orthorhombic NbNa<sub>3</sub>S<sub>2</sub>Se<sub>2</sub> (Cmm2) by DFT (PBEsol) -> enthalpy of formation -0.96 eV/atom
tetragonal USbS (I4/mmm) by DFT-LDA -> electronic density of states near the Fermi level (within about 0.2 eV) 2.034 states/eV per atom, spin polarization P close to the Fermi level 86.30 %, largest single-site spin moment (m<sub>max</sub>) 2.062 Bohr magnetons
3R-InCuO<sub>2</sub>, strained +4.5% in shear between [1-100] and [11-20] by HLE16 -> calculated VBM–CBM gap 1.09 eV
triclinic C<sub>14</sub>H<sub>22</sub>CuN<sub>4</sub> (P-1) by HSE06+D3(BJ) (remark: doubtful: the cell isn't fully relaxed) -> average volume per atom 8.3 Å^3/atom [experimental value: volume 8.91 Å³/atom (173 K, diffraction)]
tetragonal Ru<sub>2</sub>MnAs (P4/mmm), magnetic ordering: UUD by r2SCAN meta-GGA -> net magnetization 0.28 Bohr magnetons per atom
rhombohedral GeMg<sub>3</sub>O<sub>4</sub> (R-3m) by RPA@r²SCAN -> enthalpy of formation -2.36 eV/atom
monoclinic Sn<sub>4</sub>Zn<sub>2</sub>Ba<sub>3</sub> (C2/m), -1% biaxial strain parallel to (001) by optB88-vdW -> electronic density of states near the Fermi level (within about 0.2 eV) 0.263 states/eV per atom
monoclinic Ni<sub>3</sub>PdTi<sub>2</sub>ZrP<sub>4</sub> (Pm) by r2SCAN meta-GGA -> a-axis length 6.182 Å, cell length b 3.640 Å, lattice parameter c 6.930 Å, density 6.320 g/cm3, average nearest-neighbor distance ⟨d<sub>NN</sub>⟩ 2.334 Å, ∠(a, c) of the conventional cell 91.11 °